C4H4O3N2 (P212121): calculated and measured properties

### Volume
| source | value | notes |
|---|---|---|
| r2SCAN+rVV10 | 9.33 Å³/atom | calculated |
| measured | 9.99 Å³/atom | 168 K, diffraction |